According to PBE+D3(BJ), trigonal HfSnO4 (P-3m1) has an a of 3.225 angstrom, a unit cell dimension c of 9.197 angstrom, a ρ_calc of 7.243 g cm⁻³, an average nearest-neighbor distance ⟨dNN⟩ of 2.108 angstrom, a shortest Sn–neighbor distance in the first coordination shell of 2.118 angstrom and a maximum distance from Sn to its first-shell neighbors of 2.118 angstrom.

According to DFT (PBE), trigonal InAl5Sb6 (P31m) (ε_biax = +2.4% in the (10-10) plane) has a volume of 32.2 Å3/atom.

At the rev-vdW-DF2 level, HgZnS2 (P3m1) (remark: doubtful: the gap is so narrow that the bands may be inverted) shows an electron band mass of 0.05 m_0.

At the TPSS level, a two-dimensional (2D) nanosheet of ZrNBr (biaxially strained in plane by +1%) shows a VBM depth below vacuum of 6.34 eV.

According to r2SCAN meta-GGA, hexagonal W6MoN7 (P-6m2) has a volume of 10.2 Å3/atom.

At the rigid-ion Morse (force field) level, bronze-phase TiO2 (remark: doubtful: it relaxed to a cell whose proportions differ from the given one's by over 8%) shows a Voigt–Reuss–Hill shear modulus of 49.22 GPa and an aggregate Young's modulus Y (VRH) of 129.9 GPa. When TiO2 (P42/mnm) is measured, the shear modulus is 111.6 GPa (Hill average of measured elastic constants). When TiO2 (rutile, P42/mnm) is measured, the Young's modulus is 284.2 GPa (polycrystal, 298 K).

At the PBE+D3(BJ) level, simple cubic Bi shows a volume of 34.2 Å3/atom. Experiment gives Bi (R-3m) a volume of 35.38 Å³/atom (diffraction).

According to MACE-MPA-0 (machine-learned potential), a sheet of AlOCl has an in-plane ⟨Y2D⟩ of 141.3 N/m.